Computed values

crystal, symmetry, system, functional, remark, result, observed
K2ZnO2, #72, start: r²SCAN, GW (G0W0 from r²SCAN), -, computed band-gap energy 4.43 eV, -
BiAl4Se5, #1, -, r²SCAN+rVV10, the crystal is unstable, reaction energy for release of solid selenium 1.58 eV per Se atom, -
double perovskite Ba2CdTeO6, -, -, r²SCAN, -, ΔE_f -2.17 eV per atom, -
Rb2HfF6, #225, -, r²SCAN+U, -, average volume per atom 18.9 Å³ per atom, Rb2HfF6 (P-3m1): volume 17.43 Å³/atom (diffraction)